Benchmark for K2CaV2O7 (P-1)

Volume: calculated: r2SCAN meta-GGA 16.04 Å³/atom | lab: 16.20 Å³/atom (298 K, diffraction)